Crystal & Space group & lab value & Functional & Mean atomic volume [Å³ per atom] \\
\hline
orthorhombic LaSnSb & #63 & - & r2SCAN+rVV10 & 29 \\
orthorhombic Mg₁₄MnBi & #38 & - & DFT (r2SCAN) & 22 \\
Chevrel-phase CeMo₆Se₈ & - & - & DFT (r2SCAN) & 21 \\
orthorhombic VCr₃ & #63 & - & DFT (r2SCAN) & 13 \\
Na3LiNp3Se8 & R-3m & - & r2SCAN+rVV10 & 26 \\
K4TlBr5 & Immm & - & r2SCAN+rVV10 & 35 \\
triclinic YMo₆Se₄S₄ & #1 & - & DFT (r2SCAN) & 20 \\
tetragonal PdSn₅As₄ & #139 & - & DFT (r2SCAN) & 23 \\
orthorhombic FeSn & #51 & FeSn (P6/mmm): volume 18.15 Å³/atom (diffraction) & DFT (r2SCAN) & 18 \\
trigonal Rb₃NaMg₂Br₈ & #164 & - & r2SCAN+rVV10 & 35 \\
monoclinic Na₄LiBr₅ & #12 & - & r2SCAN+rVV10 & 25 \\
CeAuGeH & P4/nmm & - & DFT (r2SCAN) & 17 \\
orthorhombic LaRhPdAu & #47 & - & DFT (r2SCAN) & 19 \\
monoclinic Cs₂NaP₇ & #14 & - & r2SCAN+rVV10 & 29 \\
triclinic C₁₁H₉F₃N₄O₇S & #2 & - & r2SCAN+rVV10 & 10 \\
tetragonal Zr₂TiNi & #99 & - & DFT (r2SCAN) & 18 \\
rhombohedral La₃Mg₂Al₇ & #166 & - & DFT (r2SCAN) & 22 \\
monoclinic KBiHgSe₃ & #11 & - & r2SCAN+rVV10 & 30 \\
Li4Br3F & Pmn21 & - & DFT (r2SCAN) & 20 \\
ScZrPdAu & Pmm2 & - & DFT (r2SCAN) & 19 \\
HfFeRuSi & F-43m & - & DFT (r2SCAN) & 14 \\
monoclinic SrPd₈P₂ & #12 & - & DFT (r2SCAN) & 16 \\
triclinic Mn₅Sn(PO₄)₆ & #1 & - & r2SCAN+U & 12 \\
BiScSe2 & R-3m & - & r2SCAN+rVV10 & 27 \\